DFT results

Ge2SiN4 in Cc, neutral N-site vacancy (site 4 of 4), 28-atom host supercell, chemical potentials taken from the elemental phases
functional: DFT-r2SCAN
energy of formation: 2.8 eV

α-lithium oxide, (111) facet, film thickness 10.5 Å
functional: SevenNet-0 (machine-learned potential)
surface energy γ: 0.5 J/m²

CuGaOS in P3m1, (11-20) facet, film thickness 5.2 Å
functional: revPBE
remark: doubtful: it includes the strain energy of another functional's geometry
surface energy γ: 0.0 J/m²

La3YN4 in Pm-3m
functional: B3LYP
theoretical E_gap: 1.2 eV

ZrSeTe in R3m
functional: PET-MAD-S 1.6 (machine-learned potential)
remark: doubtful: it includes the strain energy of another functional's geometry
ΔE_f: -1.2 eV atom⁻¹

intermetallic Ag3Al4 in R3m, (11-20) facet, film thickness 7.3 Å
functional: EAM (force field)
surface energy γ: 1.1 J/m²

HfTiNb4Mn2P4 in Pm
functional: MACE-MPA-0 (machine-learned potential)
ΔE_f: -0.8 eV atom⁻¹

SnGeSe2 in Pmc2_1, sheet, 3 monolayers
functional: rev-vdW-DF2
average nearest-neighbour interatomic distance: 2.637 Å
thickness between the outermost atoms: 14.09 Å
average interlayer spacing: 5.627 Å

tantalum zinc boride (TaZnB4) in Pmmm, C substituting for B (site 2 of 2), x_C = 6.25%
functional: DFT-PBE
density of states within about 0.4 eV of the Fermi energy: 0.186 states/eV per atom

Zn2SSe in P3m1
functional: DFT-r2SCAN
lattice parameter along the a axis: 3.907 Å
c-axis lattice parameter: 19.18 Å

4H-silver
functional: SCC-DFTB (tight binding)
atomic volume: 19 A^3/atom
observed: volume 18.04 Å³/atom (diffraction)

TaNb3N4 in C2
functional: DFT-PBE
transverse acoustic velocity v_T in polycrystalline form: 4.923 km/s
Debye temperature derived from elastic moduli: 728.9 K